DFT results

compound; space group; system; expt.; theory; remark; result
cubic perovskite PbHfO3; -; initial space group: Pm-3m; -; GGA-PBE; -; energy of formation -2.5 eV/atom
tetragonal NaMn2BiO4; P4/nmm; -; -; PBE+U; -; net moment 0.0 μB/atom
TiTaMoAl9; Fmm2; -; -; GGA-PBE; -; density of states within about 0.4 eV of the Fermi level 0.265 states/eV per atom
trigonal InGa3TeSe3; P3m1; (0001) biaxial strain, ε = +1.5%; -; PBE0; -; computed smallest direct gap 1.494 eV
GdYPt2Sb2; R3m; -; -; GGA-PBEsol; -; energy of formation -1.2 eV/atom
orthorhombic Zn5SeTe4; Imm2; (001) biaxial strain, ε = +2.25%; -; GGA-PBE; -; computed smallest direct gap 0.946 eV
hexagonal Pb3SeTe2; P-6m2; -; -; GGA-PBE; -; energy of formation -0.4 eV/atom
tetragonal HfZr3C4; P4/mmm; (001) biaxial strain, ε = -0.5%; -; PET-MAD-S 1.6 (machine-learned potential); -; volume 13 Å³/atom
cubic ZrNbF6; Fm-3m; biaxially strained by +1% in the (111) plane, cell otherwise fixed; -; GGA-PBE; -; "density of states within about 0.2 eV of the Fermi level 1.128 states/eV per atom; mean in-plane stress, positive in tension 1.777 GPa"
orthorhombic TiNiSi; Pnma; -; a = 6.148, b = 3.67, c = 7.017 Å (diffraction, on the paper's own axes); GGA-PBEsol; -; "lattice constant a 6.093 Å; lattice constant b 3.627 Å; lattice constant c 6.952 Å; density 5.822 g/cm³; mean distance to the nearest neighbour 2.375 Å; shortest distance from Si to its first shell of neighbours 2.283 Å"
trigonal ZrNb3Al2C2; P3m1; at p = 6 GPa; -; GGA-PBEsol; -; volume 14 Å³/atom
Zr2CN; C2/m; -; -; PW91; -; density of states within about 0.2 eV of the Fermi level 0.264 states/eV per atom
orthorhombic KScCuO3; Imm2; -; -; SevenNet-0 (machine-learned potential); without LO-TO splitting; top optical phonon 598 cm-1
monoclinic PbSi5N8; Pm; -; -; GFN1-xTB (tight binding); -; lowest optical phonon at the zone centre (negative if imaginary) 70.35 cm⁻¹
tetragonal SnGeSi14; P-42m; -; -; PET-OMat-S (machine-learned potential); -; lowest optical phonon at the zone centre (negative if imaginary) 87.45 cm⁻¹
orthorhombic TiSi3O8; Cmmm; (100) biaxial strain, ε = -2.4%; -; GGA-PBEsol; -; volume 8 Å³/atom
rutile SnO2; P42/mnm; -0.8% axial strain in the [001] direction; -; MACE-MPA-0 (machine-learned potential); -; "energy relative to the unstrained cell 0.665 meV/atom; uniaxial stress, positive in tension -2.123 GPa"
orthorhombic HgGeSe2; Pmn21; biaxially strained by +2.4% in the (001) plane, cell otherwise fixed; -; GGA-PBEsol; -; "hole mass (harmonic mean over directions) 0.872 m_e; energy relative to the unstrained cell 5.586 meV/atom; mean in-plane stress, positive in tension 1.511 GPa"
orthorhombic TiTaSi2; Pmmm; fixed TiVSi2 cell; -; DFT-LDA; -; lowest optical phonon at the zone centre (negative if imaginary) 82.31 cm⁻¹
hexagonal Na2ZrWS4; P-6m2; -; -; PET-OMAD-S (machine-learned potential); -; energy of formation -1.1 eV/atom
Ni2PdIn3; Cmmm; +3% biaxial strain in the (001) plane, other dimensions held; -; WC; -; "density of states within about 0.2 eV of the Fermi level 0.560 states/eV per atom; energy relative to the unstrained cell 26.84 meV/atom; mean in-plane stress, positive in tension 7.036 GPa"
cubic Mg2AgCd; Fm-3m; -2% axial strain in the [111] direction; -; PET-MAD-S 1.6 (machine-learned potential); -; "energy relative to the unstrained cell 3.258 meV/atom; uniaxial stress, positive in tension -2.827 GPa"
tetragonal RbK2Mn2F7; I4/mmm; biaxially strained by +1.5% in the (001) plane, cell otherwise fixed; -; r²SCAN; not the ground state; "largest spin moment on one atom 4.198 μB; energy relative to the unstrained cell 2.863 meV/atom; mean in-plane stress, positive in tension 1.836 GPa"
TaVCSi; R3m; -; -; GGA-PBEsol; doubtful: it includes the strain energy of another functional's geometry; energy of formation -0.5 eV/atom